DFT results

* Ta3WMo4N4 in P4mm, -0.75% biaxial strain in the (001) plane: PBEsol lattice constant a 3.035 Å, lattice constant c 15.59 Å, density 13.49 g/cm³, mean distance to the nearest neighbour 2.159 Å, shortest distance from W to its first shell of neighbours 2.169 Å, longest distance from W to its first shell of neighbours 2.214 Å
* Sc3Al2N5 in I4/mmm: PBE (remark: doubtful) lowest optical phonon at the zone centre (negative if imaginary) 105.9 cm⁻¹
* TiSi4C5 in #160: r2SCAN hole mass (harmonic mean over directions) 0.692 m_e
* Mo4N3 in #139: PBE density of states within about 0.2 eV of the Fermi level 0.892 states/eV per atom
* AlGaSc2O6 in #187: mBJ electron effective mass 0.69 m_e
* NiPtFe6 in #123: PET-OMat-S (machine-learned potential) (remark: doubtful: it relaxed to a cell whose proportions differ from the given one's by over 8%) elastic constant C44 96.09 GPa, Poisson's ratio (Hill average) 0.338, longitudinal speed of sound in a polycrystal 4.489 km/s, transverse speed of sound in a polycrystal 2.219 km/s, elastic Debye temperature 321.7 K
* InSc3N4 in #215: PET-OMat-S+D3(BJ) (machine-learned potential) volume 14.7 Å³/atom
* M'-YTaO4 in P2/c, +1% uniaxial strain along [010]: HSE06@PBE computed smallest direct gap 6.319 eV [lab value: unstrained YTaO4 (C2/c): band gap = 5.0 eV (transmittance)]
* Sn2BaCaO6 in #123: MS2 formation energy -2.40 eV/atom
* InGa2Sb3 in C222: PBE+D3 computed band gap 0.00 eV
* NaLiZr4O8 in F-43m: PBEsol (remark: doubtful: it includes the strain energy of another functional's geometry) formation energy -2.97 eV/atom
* cubic perovskite GaLaO3: PBEsol lattice constant a 3.866 Å, density 7.374 g/cm³, mean distance to the nearest neighbour 2.093 Å, shortest distance from Ga to another atom 1.933 Å [lab value: GaLaO3 (perovskite, Pnma): density = 7.208 g/cm³ (from unit-cell volume)]
* Al4Se3S, freestanding sheet: r2SCAN formation energy -0.87 eV/atom
* WS2 in #136: PBEsol volume 18.0 Å³/atom [lab value: WS2 (R3m): volume = 17.74 Å³/atom (diffraction)]
* Fe2Co3Pt3 in P-4m2: SevenNet-0 (machine-learned potential) volume 13.1 Å³/atom
* Ni3Sb in P63/mmc: SevenNet-l3i5 (machine-learned potential) volume 12.9 Å³/atom [lab value: Ni3Sb (Pmmn): volume = 13.02 Å³/atom (diffraction)]